crystal & space group & case & measured & functional & remark & highest Γ-point phonon frequency [cm-1] \\
\hline
AlCu11 & C2/m & - & - & PET-OMat-S (machine-learned potential) & without LO-TO splitting & 292 \\
infinite-layer GdNiO2 & - & - & - & HSE06 & without LO-TO splitting & 628 \\
Y4SeTe2 & R-3m & - & - & MACE-MPA-0 (machine-learned potential) & without LO-TO splitting & 181 \\
Na2CdBr4 & Cmmm & - & - & LDA & without LO-TO splitting & 202 \\
α′-CoFe & - & - & - & LDA & without LO-TO splitting & 250 \\
YAu2InAl & P4/nmm & - & - & SevenNet-l3i5 (machine-learned potential) & without LO-TO splitting & 261 \\
TaNb3Co8Al4 & Pm-3m & - & - & MACE-MPA-0 (machine-learned potential) & without LO-TO splitting & 338 \\
Pd7Cd & Fm-3m & - & - & PET-MAD-S 1.6 (machine-learned potential) & without LO-TO splitting & 223 \\
NbSiC2 & R3m & - & - & r²SCAN+rVV10 & without LO-TO splitting & 846 \\
Na2InGaSe4 & I-4 & - & - & PET-OMAD-S+D3(BJ) (machine-learned potential) & doubtful: it relaxed to a cell whose proportions differ from the given one's by over 8%; without LO-TO splitting & 263 \\
SnCd3Se4 & I4/mmm & - & - & PET-OMat-S (machine-learned potential) & without LO-TO splitting & 137 \\
BaSr2MgTe4 & P2/m & - & - & r2SCAN & without LO-TO splitting & 170 \\
Ag3BiO4 & P-43m & - & - & PBEsol & without LO-TO splitting & 469 \\
TaNbMo2 & Pmmm & - & - & MACE-MPA-0 (machine-learned potential) & without LO-TO splitting & 233 \\
Ca4SbBr5 & C2/m & - & - & SevenNet-l3i5 (machine-learned potential) & without LO-TO splitting & 201 \\
C14H9I & Pnma & at 1.5 GPa & - & HSE06+D3(BJ) & without LO-TO splitting & 3240 \\
CoAg2Cu & P4/mmm & - & - & EAM (force field) & without LO-TO splitting & 225 \\
Hf3PbO & Cmcm & - & - & SevenNet-0 (machine-learned potential) & without LO-TO splitting & 410 \\
Rh2In3 & P-3m1 & - & - & MACE-MPA-0 (machine-learned potential) & without LO-TO splitting & 175 \\
IrCo2CuGa4 & R-3m & - & - & PBEsol & without LO-TO splitting & 223 \\
Ta2Re & I4/mmm & - & - & HSE12 & without LO-TO splitting & 225 \\
Cs3KPd2H4 & Amm2 & - & - & r2SCAN & without LO-TO splitting & 1705 \\
Cd2HgSe2Te & Cm & - & - & PET-OMat-S (machine-learned potential) & without LO-TO splitting & 171 \\
La2Pt3ZnSb4 & P-4m2 & - & - & MACE-MPA-0 (machine-learned potential) & without LO-TO splitting & 185 \\
Nb3W2Mo3 & Immm & - & - & PET-OMat-S (machine-learned potential) & without LO-TO splitting & 260 \\
B2 AgSc & Pm-3m & +1% biaxial strain in the (001) plane & - & PET-OMat-S (machine-learned potential) & without LO-TO splitting & 158 \\
C10H8Br2Cl2N2Pd & P-1 & - & - & PET-MAD-S 1.6+D3(BJ) (machine-learned potential) & without LO-TO splitting & 3206 \\
C10Br8N2 & P2_1/c & at 1 GPa & - & rVV10 & without LO-TO splitting & 2077 \\
Cu2PbSeS2 & Cc & - & - & r2SCAN & without LO-TO splitting & 288 \\
galena (lead(II) sulfide) & - & -0.5% biaxial strain in the (110) plane & unstrained PbS (Fm-3m): highest zone-centre phonon = 65 cm⁻¹ (at 300 K) & AM05 & without LO-TO splitting & 90 \\
Al4B3N3As4 & R3m & - & - & PET-MAD-S 1.6 (machine-learned potential) & without LO-TO splitting & 919 \\
Hf2ZrCo3 & P4/mmm & - & - & r2SCAN & doubtful; without LO-TO splitting & 225 \\